PET-OMat-S (machine-learned potential) predicts that FeNi9Cu2 [P4/mmm] has an energy of formation of -0.01 eV per atom.
MACE-MPA-0 (machine-learned potential) gives germanium disulfide [P41212] an energy of formation of -0.27 eV per atom. Experimentally, GeS2 (P21/c) has a formation enthalpy of -125 kJ/mol (at 298 K, by fluorine bomb calorimetry).